Simulation summary

Ga5NAs4 (I-4m2) by PET-MAD-S 1.6 (machine-learned potential) (remark: without LO-TO splitting) => highest Γ-point phonon frequency 464 cm^-1
LiScPb2O6 (#146) by r2SCAN meta-GGA (remark: without LO-TO splitting) => highest Γ-point phonon frequency 590 cm^-1
ordered GaP0.6As0.4 (#8), at 2 GPa by DFT (PBEsol) (remark: without LO-TO splitting) => highest Γ-point phonon frequency 379 cm^-1
CaRhNiSi2 (#119), -1.2% uniaxial strain along [110] by SevenNet-l3i5 (machine-learned potential) (remark: without LO-TO splitting) => highest Γ-point phonon frequency 350 cm^-1
Ti3Zn2Ga (#123) by PET-OMat-S (machine-learned potential) (remark: without LO-TO splitting) => highest Γ-point phonon frequency 249 cm^-1
W4SeTe7 (Cm), +1.6% uniaxial strain along [001] by rVV10 (remark: without LO-TO splitting) => highest Γ-point phonon frequency 244 cm^-1
LuYRu2Si2 (#99) by PET-OMat-S (machine-learned potential) (remark: without LO-TO splitting) => highest Γ-point phonon frequency 343 cm^-1
Ti2MoAlN2 (#44) by r2SCAN meta-GGA (remark: without LO-TO splitting) => highest Γ-point phonon frequency 674 cm^-1
Al2Se2ClBr (Cm), on the lattice of Al2Te2ClBr by PET-OMAD-S+D3(BJ) (machine-learned potential) (remark: without LO-TO splitting) => highest Γ-point phonon frequency 527 cm^-1
TiTa2W3N6 (#156) by DFT (PBEsol) (remark: without LO-TO splitting) => highest Γ-point phonon frequency 623 cm^-1
3R-tungsten disulfide (#160), +4.5% shear strain between [11-20] and [0001] by GFN1-xTB (tight binding) (remark: doubtful: it relaxed to a cell whose proportions differ from the given one's by over 8%; without LO-TO splitting) => highest Γ-point phonon frequency 445 cm^-1; vs measured: WS2 (P63/mmc): highest zone-centre phonon = 438 cm⁻¹ (at 300 K, by infrared reflectance, on a pressed pellet)
RbRhO2 (#166) by PET-MAD-S 1.6+D3(BJ) (machine-learned potential) (remark: without LO-TO splitting) => highest Γ-point phonon frequency 492 cm^-1